Calculated properties

According to rev-vdW-DF2, tsumoite (BiTe) has a formation energy of -0.19 eV/atom. In experiments on it, the formation enthalpy is -34 kJ/mol (298 K, EMF of concentration cells).

At the HSE06 level, La₃PdSb₂ (Pnma) shows a calculated band gap of 0.00 eV.

According to r2SCAN, Ti₂VPt₅ (Ibam) has a density of 15.40 g/cm³, an energy above competing phases of 27 meV/atom, a cohesive energy of 6.17 eV/atom and a states at Fermi level of 0.70 per eV per atom.

At the r2SCAN level, K₂CuNbSe₄ (Fddd) shows a static permittivity that screens a point charge of 8.5.

According to r2SCAN, HgZnSiS₄ (I4̄) has a net magnetic moment of 0.00 μB/atom.

At the r2SCAN level, the (112̄0) surface of Ti₃Mn₂Rh (P3̄m1) shows a work function of 4.43 eV.

At the r2SCAN+rVV10 level, MgCdGa (Pnma) shows a density of 5.72 g/cm³, a cohesive energy of 2.12 eV/atom and a states at Fermi level of 0.247 per eV per atom.

According to r2SCAN, Y6WO12 (R-3) has a shear modulus of 73 GPa and a Young's modulus of 190 GPa.

According to G0W0 from r2SCAN (with r2SCAN's spin-orbit coupling added), zincblende ZnSe (F4̄3m) has a calculated least direct gap by G0W0 with spin-orbit coupling of 2.70 eV and a calculated excess of the least direct gap over the band gap by G0W0 with spin-orbit coupling of 0.00 eV.

At the r2SCAN+rVV10 level, HfTi₂Ge (Cmcm) shows a calculated band gap of 0.00 eV.

At the r2SCAN+U level, Ni₂O(PO₄) (I4₁/amd) shows a density of 4.54 g/cm³, an energy above competing phases of 33 meV/atom and a states at Fermi level of 0.21 per eV per atom.

According to HSE06, monoclinic Ga₂Se₃ has a calculated least direct gap of 2.11 eV and a calculated band gap with spin-orbit coupling of 2.05 eV. Measurements on Ga2Se3 (Cc) find a band gap of 1.98 eV (β, 300 K, electrical) and a band gap of 2.04 eV (β, 77 K, indirect, electroabsorption).

At the r2SCAN level, Ti₆BN₃ (P2₁/m) shows a formation energy of -1.36 eV/atom.

At the a fit to the RPA's screening (on r2SCAN's bands) level, Cu₂GaBSe₄ (I4̄) shows an inverse range of the screening of 1.27 Å⁻¹.

According to r2SCAN, the (21-31) surface of Tb2FeCo3 (R-3m) has a surface energy of 1.62 J/m2.

According to r2SCAN, the (121) surface of orthorhombic CaPbO₃ has an ionization energy of 6.54 eV.

At the r2SCAN level, the (110) surface of MgGa₂SnN₄ (I4̄) (remark: may be polar) shows a surface energy of 2.02 J/m2.

At the HSE06 level, TlScS2 (R-3m) shows a calculated least direct gap of 2.61 eV and a density of 5.58 g/cm³.

At the HSE06 level, SrLaInO₄ (Pca2₁) shows a calculated least direct gap of 4.31 eV and a calculated band gap with spin-orbit coupling of 4.31 eV.

At the r2SCAN level, ZnBeS₂ (I4̄2d) shows a bulk modulus of 88 GPa.

According to r2SCAN, Mn3Pd5 (Cmmm) has a shear modulus of 63 GPa and a Young's modulus of 166 GPa.

At the r2SCAN+rVV10 level, PbIn₂S₄ (Pnma) shows a density of 6.03 g/cm³, an energy above competing phases of -8 meV/atom and a cohesive energy of 3.71 eV/atom. In the lab, PbIn2S4 (monoclinic) shows a density of 5.5 g/cm³.

At the r2SCAN+U level, Li₃CrO₄ (Pmn2₁) shows a net magnetic moment of 0.12 μB/atom.

At the r2SCANh level, Sr₇MgTa₁₆O₄₈ (Cm) shows a volume of 13.0 Å³/atom.